Calculated properties

When RuSr2IO6 (space group P-1) is calculated with r²SCAN, the maximum magnetic moment on an individual atom is 1.42 μB, the volume magnetization μ0M is 0.00 T and the energy by which FM order is favored over the best competing order is -62 meV per magnetic atom.

When the iron tungsten oxide Fe2WO6 (space group Cmc2_1) is calculated with r2SCAN+U, the stabilization energy of the most stable spin configuration found, collinear or not, relative to the trial's own configuration is 12.3 meV per magnetic atom, the energy gain of noncollinear order at fixed geometry is 10.0 meV per magnetic atom, the angle between moments on the nearest non-collinearly aligned neighbours is 104 deg, the energy lowering from the most stable collinear to a non-collinear spin structure is 12.3 meV per magnetic atom, the energy gain of noncoplanar order over the lowest coplanar or collinear state is 0.0 meV per magnetic atom and the energy of the FM state above the lowest magnetic order (collinear or noncollinear) is 195 meV per magnetic atom.

We ran r2SCAN+rVV10 on P2N3Se (space group Cmc21) (no spin) and found that its calculated density is 3.50 g cm⁻³, its cohesive energy of the solid is 4.05 eV per atom and its DOS at EF is 0.546 per eV per atom.

When the manganese scandium thorium oxide MnScThO5 (space group Pnma) is calculated with r2SCAN+U, the calculated density is 6.47 g cm⁻³ and the energy relative to competing phases is 166 meV per atom.

When GeO2 (space group P21/c) is calculated with HSE, the computed minimum direct band gap is 3.95 eV, the calculated density is 6.34 g cm⁻³ and the energy relative to competing phases is 31 meV per atom. In the lab, GeO2 (rutile, P42/mnm) shows a band gap of 4.68 eV (10 K, optical absorption). In the lab, GeO2 (α) shows a density of 6.239 g/cm³.

We ran r2SCANh on Ti2GaSbO8 (space group P2_1/c) and found that its E_form is -2.56 eV per atom.

When Mg3N2 (space group Ia-3) is calculated with r²SCAN, the computed minimum direct band gap is 2.22 eV. Measurements on Mg3N2 (Ia-3) find a band gap of 2.8 eV (anti-bixbyite).

When the lanthanum titanium arsenide LaTiAs2 (space group Cmcm) is calculated with r2SCAN+rVV10, the E_form is -1.13 eV per atom.